First-principles data

We ran GAM on trigonal TiSi$_3$TaC$_5$ (space group P3m1, #156) and found that its atomic volume is 12 Å^3/atom.
We ran SCAN+rVV10 on YbMn2Ge2 (space group I4/mmm) (remark: not the ground state; 4f moments left out) and found that its mean density of states in a window of roughly ±0.2 eV centred on E$_F$ is 0.447 states/eV per atom, its spin polarisation of the electronic states near the Fermi level is -8.60 % and its maximum atom-resolved spin moment is 3.851 μ_B. Experiment gives it an ordered moment of 3.03 μB (powder, for Mn, 10 K, neutron diffraction).
When tetragonal AgGdOSe (space group P4/nmm, #129) (+4.5% equibiaxial strain in (001)) is calculated with GGA-PBEsol, the maximum atom-resolved spin moment is 6.769 μ_B, the energy relative to the unstrained structure is 30.70 meV/atom and the average in-plane stress (tensile positive) is 5.631 GPa.
We ran SOGGA on orthorhombic Rh$_5$Fe$_2$Si (space group Pbam, #55) and found that its atomic volume is 13 Å^3/atom.
When Mn6ZnSn (space group Pm) is calculated with MACE-MPA-0 (machine-learned potential) (remark: doubtful), the atomic volume is 13 Å^3/atom.
We ran PBEsol+SOC on rhombohedral MoLa$_2$MgO$_6$ (space group R$\bar{3}$, #148) and found that its calculated band gap is 0.0 eV.
When orthorhombic Ni$_3$SrO$_4$ (space group Cmmm, #65) (in the SrCu$_3$O$_4$ lattice) is calculated with r2SCAN+rVV10, the total magnetic moment per atom is 0.3 μB per atom.
When orthorhombic Sn$_3$Pb$_4$S$_7$ (space group Imm2, #44) (uniaxially strained by -1.5% along [100]) is calculated with HSE06 hybrid DFT, the energy relative to the unstrained structure is 2.094 meV/atom and the uniaxial normal stress (compression negative) is -1.483 GPa.
When orthorhombic HgBa$_2$As$_2$ (space group Cmc2$_1$, #36) ((001) in-plane biaxial strain of -2.4%, no out-of-plane cell relaxation) is calculated with HSE06 hybrid DFT, the calculated minimum direct band gap is 0.701 eV.
We ran PET-MAD-S 1.6+D3(BJ) (machine-learned potential) on SnS2 (space group Fd-3m) (at 3 GPa) and found that its atomic volume is 22 Å^3/atom.
We ran MACE-MPA-0 (machine-learned potential) on monoclinic VZr$_2$HfN$_4$ (space group Cm, #8) and found that its E$_{form}$ is -1.5 eV atom⁻¹.
We ran DD-r2SCANH on orthorhombic dinitrogen monoxide (space group Pnma, #62) (+3.38% shear, axes [001] and [100]) and found that its calculated band gap is 10.9 eV.
When rhombohedral boron monoselenide (space group R3m, #160) is calculated with DFT-LDA, the calculated band gap is 1.6 eV.
We ran GGA-PBEsol on tetragonal AgAuMn (space group I4mm, #107) and found that its elastic constant C$_{33}$ is 188.3 GPa, its elastic constant C$_{44}$ is 69.90 GPa, its maximum atom-resolved spin moment is 3.812 μ_B, its magnetocrystalline anisotropy energy density (positive for an easy axis) is -0.960 MJ/m³ and its μ$_{orb}$ of the most magnetic element is -0.002 μ_B.
We ran r2SCAN+D3(BJ) on triclinic C$_{16}$H$_{22}$Br$_6$F$_2$N$_2$Si (space group P$\bar{1}$, #2) and found that its electron band mass is 2.29 m_e.
We ran mTASK on beta-trilithium tantalate and found that its calculated band gap is 6.0 eV. As measured, it has a smallest direct gap of 4.85 eV (diffuse reflectance).